DFT results

Within PBE, indium aluminum antimonide (In6AlSb7) (R3, no. 146) (-1.2% equibiaxial strain in (0001)) is found to have a lattice constant a of 12.15 Å, a lattice constant c of 11.47 Å, a density of 5.327 g/cm³, a mean distance to the nearest neighbour of 2.792 Å, a shortest distance from Al to its first shell of neighbours of 2.698 Å and a longest distance from Al to its first shell of neighbours of 2.711 Å.
Within PET-OMat-S (machine-learned potential), rhenium molybdenum oxide (Re2MoO9) (P4/mmm, no. 123) (+1.5% equibiaxial strain in (110)) is found to have a volume of 14 Å³ per atom.
Within PBEsol, the Ni-Ga compound Ni3Ga4 (C2/m, no. 12) (+1.5% shear deformation between [010] and [100]) is found to have a theoretical band gap of 0.0 eV.
CdMnSSe (R3m, no. 160) ((0001) in-plane biaxial strain of +2%, no out-of-plane cell relaxation) was studied in SevenNet-0 (machine-learned potential), where its energy relative to the unstrained cell equals 8.465 meV/atom and its mean in-plane stress, positive in tension equals 3.191 GPa.
Within PBE+U, Eu3AlO4F (I4/mcm, no. 140) is found to have a lattice constant a of 6.828 Å and a lattice constant c of 11.26 Å.
the Fe-Co-Pt-Ni compound FeCo3PtNi3 (P4mm, no. 99) (uniaxial strain ε = -1% along [001]) was studied in EAM (force field), where its energy relative to the unstrained cell equals 0.196 meV/atom and its uniaxial stress, positive in tension equals -0.534 GPa.
Within r2SCAN, gallium aluminum nitride (Ga2AlN3) (Imm2, no. 44) is found to have a hole mass (harmonic mean over directions) of 0.496 m_e.
Within r2SCAN, cobalt zinc germanide (Co4ZnGe3) (R3, no. 146) is found to have a theoretical band gap of 0.0 eV.
Experiment gives Ag (Fm-3m) a volume of 17.06 Å³/atom (diffraction). Ag (I4/mmm) was studied in SevenNet-l3i5 (machine-learned potential), where its volume equals 18 Å³ per atom.
Within LDA, lithium bismuth niobium selenide (Li2BiNbSe6) (P4/m, no. 83) (under an applied pressure of 1 GPa) is found to have a density of states within about 0.2 eV of the Fermi level of 0.357 states/eV per atom.
RuNiGe2 (P4/mmm) (+3% biaxial strain in the (001) plane, other dimensions held) was studied in PBE (remark: without LO-TO splitting), where its top optical phonon equals 225 cm⁻¹.
Within r2SCAN, Sr2OCl2 (Cmmm, no. 65) is found to have a volume of 24 Å³ per atom.
When unstrained ZnTe (zinc blende, F-43m) is measured, the highest zone-centre phonon is 177 cm⁻¹ (single crystal, 300 K, off-resonance Raman). cubic ZnTe ((001) in-plane biaxial strain of +2.4%, no out-of-plane cell relaxation) was studied in r2SCAN (remark: without LO-TO splitting), where its top optical phonon equals 162 cm⁻¹.
Within optB88-vdW, cobalt platinum nickel silicide (CoPtNi2Si4) (Pm, no. 6) (uniaxial strain ε = +1.6% along [100]) is found to have a theoretical band gap of 0.0 eV.
titanium hafnium niobium selenide (TiHf2NbSe8) (Cmm2, no. 35) was studied in rSCAN, where its density of states within about 0.4 eV of the Fermi level equals 0.463 states/eV per atom.
Pb2TiNbO6 (P4/mmm) was studied in r2SCAN+rVV10, where its net moment equals 0.1 μB per atom.